DFT results

| formula | symmetry | system | functional | remark | result | measured |
|---|---|---|---|---|---|---|
| spinel CuV$_2$S$_4$ | - | -1% equibiaxial strain in (110) | r2SCAN | - | net magnetic moment 0.4 μB/atom | - |
| TaNbP2 | Imm2 | -0.5% uniaxial strain along [010] | PBE | - | energy relative to the unstrained cell 0.357 meV/atom; uniaxial stress, positive in tension -1.277 GPa | - |
| AuPdSn$_2$ | No. 162 | - | MACE-MPA-0 (machine-learned potential) | without LO-TO splitting | highest zone-center phonon frequency 183 cm-1 | - |
| Zr$_3$O | No. 155 | under uniaxial strain of -1% in the [11$\bar{2}$0] direction | SevenNet-0 (machine-learned potential) | - | volume 18 Å³/atom | unstrained Zr3O (R-3c): volume = 17.83 Å³/atom (diffraction) |
| MgZnO$_2$ | No. 156 | +2% equibiaxial strain in (0001) | HSE06@PBE | - | calculated smallest direct gap 3.561 eV | MgZnO2 (alloy, P63mc): band gap = 4.5 eV (film) |
| CoNi7Ge4Si4 | Pm | +2% biaxial strain in the (010) plane, other dimensions held | r2SCAN | - | density of states within about 0.4 eV of the Fermi level 0.305 states/eV per atom; energy relative to the unstrained cell 9.942 meV/atom; mean in-plane stress, positive in tension 6.184 GPa | - |
| ditantalum pentoxide | No. 59 | using the V$_2$O$_5$ cell parameters | PBEsol | - | calculated band gap 2.6 eV | unstrained Ta2O5 (Amm2): band gap = 4.0 eV (powder, diffuse reflectance) |
| AlNbO4 | P-4m2 | at 2 GPa | GW (G0W0@PBE) | - | calculated smallest direct gap 3.496 eV | - |
| NbW$_3$Se$_8$ | No. 187 | - | rev-vdW-DF2 | - | formation energy -0.6 eV/atom | - |
| Nb$_2$VN$_3$ | No. 187 | - | optB88-vdW | - | density of states within about 0.4 eV of the Fermi level 0.209 states/eV per atom | - |
| CaMnF$_4$ | No. 140 | - | PBEsol | doubtful | hole mass (harmonic mean over directions) 5.024 m_e | - |
| Cd$_2$SSe | No. 12 | ε$_{biax}$ = +1.5% in the (100) plane, all other strains zero | revPBE+D3(BJ) | - | calculated smallest direct gap 0.520 eV | - |
| InGa$_3$N$_4$ | No. 6 | - | PBE | - | calculated smallest direct gap 0.835 eV | In0.25Ga0.75N (alloy, wurtzite, P63mc): band gap = 2.71 eV (film, spectroscopic ellipsometry) |
| Ru5Cu3 | Im-3m | at 6 GPa | PBEsol | - | lattice constant a 5.866 Å; density 11.45 g/cm³; mean distance to the nearest neighbour 2.540 Å; shortest distance from Ru to its first shell of neighbours 2.540 Å; longest distance from Ru to its first shell of neighbours 2.540 Å; change in volume -2.189 % | - |
| lithium cesium tungstate | No. 216 | - | PBE+U | - | lowest optical phonon at the zone centre (negative if imaginary) -70.55 cm⁻¹ | - |
| RuCu$_2$Al$_6$ | No. 139 | under 4.5 GPa pressure | r2SCAN | - | calculated band gap 0.0 eV | - |
| YGa$_2$ | No. 191 | +3% [0001] uniaxial strain, lateral dimensions fixed | LDA | - | lowest optical phonon at the zone centre (negative if imaginary) -39.05 cm⁻¹ | - |
| CdZnSe2 | P3m1 | at 2 GPa | PBEsol | - | lattice constant a 4.074 Å; lattice constant c 6.773 Å; density 5.728 g/cm³; mean distance to the nearest neighbour 2.465 Å; shortest distance from Se to its first shell of neighbours 2.414 Å; longest distance from Se to its first shell of neighbours 2.593 Å | - |
| titanium disulphide | No. 164 | using the HfS$_2$ cell parameters | r2SCAN | - | calculated smallest direct gap 0.510 eV | - |
| Sb$_6$Se$_2$Te$_7$ | No. 12 | - | rev-vdW-DF2 | - | formation energy -0.1 eV/atom | - |
| W3MoO12 | I4mm | -2.4% uniaxial strain along [110], other dimensions held | r2SCAN | doubtful | hole mass (harmonic mean over directions) 1.566 m_e | - |
| HfSnSe$_2$S$_2$ | - | nanosheet, +1.6% in-plane uniaxial strain perpendicular to the shortest lattice vector | PBE | doubtful | work function 6.0 eV | - |
| ScInGa$_2$Al$_2$N$_6$ | No. 8 | ε$_{biax}$ = +1% in the (100) plane, all other strains zero | r2SCAN | - | energy relative to the unstrained cell 2.868 meV/atom; mean in-plane stress, positive in tension 3.963 GPa | - |
| TaNbCN | No. 156 | -1.2% equibiaxial strain in (10$\bar{1}$0) | revPBE | - | volume 14 Å³/atom | - |
| ScTaMo$_2$ | No. 10 | - | PET-OMAD-S (machine-learned potential) | - | formation energy 0.1 eV/atom | - |
| Ru$_2$CoNi | No. 123 | using the Fe$_2$CoNi cell parameters | rSCAN | - | density of states within about 0.2 eV of the Fermi level 0.764 states/eV per atom; spin polarisation near the Fermi level -0.01 %; largest spin moment on one atom 1.928 μB | - |
| NaCoF$_4$ | No. 65 | - | HSEsol | - | largest spin moment on one atom 3.287 μB | - |
| YAlN$_2$ | No. 12 | - | PBE | - | shear modulus (Hill average) 58.84 GPa; Young's modulus (Hill average) 151.8 GPa; Poisson's ratio (Hill average) 0.290; longitudinal speed of sound in a polycrystal 6.874 km/s; transverse speed of sound in a polycrystal 3.736 km/s | - |
| Fe2Au3Ni3 | Pmmm | - | PET-OMat-S (machine-learned potential) | - | shear modulus (Hill average) 43.90 GPa; Young's modulus (Hill average) 120.8 GPa | - |
| Pd4Ni3 | R-3m | spins alternating (11-20) planes | PBEsol | - | largest spin moment on one atom 0.645 μB; energy relative to the ferromagnetic start 74.08 meV per Ni atom | - |
| YRe$_2$SiC | No. 63 | - | PBEsol | - | lattice constant a 3.918 Å; lattice constant b 10.84 Å; lattice constant c 7.220 Å; density 10.86 g/cm³; mean distance to the nearest neighbour 2.196 Å | - |
| cadmium metavanadate | No. 12 | - | SevenNet-0 (machine-learned potential) | - | volume 15 Å³/atom | volume = 12.01 Å³/atom (diffraction) |